* ZrSi4GeN8 (I-4): LAK theoretical E_gap 3.11 eV
* Sn2AsBr (Pmn21): DFT (LDA) theoretical E_gap 0.22 eV
* rutile MgF2, (100)-oriented surface, 9.3 Å slab: HSE06@PBE theoretical E_gap 8.74 eV [measured: bulk MgF2 (P42/mnm): band gap 12.0 eV]
* chalcopyrite CuInSe2, (110)-oriented surface, 6.1 Å slab: DFT (LDA) theoretical E_gap 0.71 eV [measured: bulk CuInSe2 (chalcopyrite, I-42d): band gap 1.02 eV]
* ScCu2GaO4 (P-3m1): DFT-HSE06 theoretical E_gap 2.54 eV
* FeB-type LaSi: DFT-r2SCAN theoretical E_gap 0.00 eV [measured: band gap 0 eV (a metal, no gap)]
* LaCuOSe (P4/nmm): DFT-HSE06 theoretical E_gap 2.77 eV [measured: band gap 2.8 eV (direct)]
* K2AuSb (Cmcm): SCAN theoretical E_gap 1.16 eV
* NaCl-type LuSe, (110)-oriented surface, 4.0 Å slab: PBE+D3 theoretical E_gap 0.00 eV
* RuNi (R-3m), (10-10) surface, 3.8 Å film: DFT-r2SCAN theoretical E_gap 0.00 eV
* 6R-CaSi2, (11-20)-oriented surface, 9.7 Å slab: PBE+D3 theoretical E_gap 0.00 eV [measured: bulk CaSi2 (6-layer polytype, R-3m): band gap 0 eV (metallic, no gap)]
* Hg3AsSe3SI (P63mc), sheet, 3 layers: HSE06@PBE theoretical E_gap 1.58 eV
* GaAl3O6 (R-3): HSE06@PBE theoretical E_gap 6.37 eV [measured: GaAl3O6 (alloy, R-3c): band gap 7.88 eV (film, XPS energy-loss onset)]
* Hf2N2S (P63/mmc), (11-20)-oriented surface, 7.1 Å slab: DFT-PBEsol theoretical E_gap 1.79 eV
* Sr2ZrTiO6 (P4mm): DFT-PBE theoretical E_gap 2.53 eV
* InGaAlSb3 (Imm2), (100) surface, 4.4 Å film: DFT-PBEsol theoretical E_gap 0.91 eV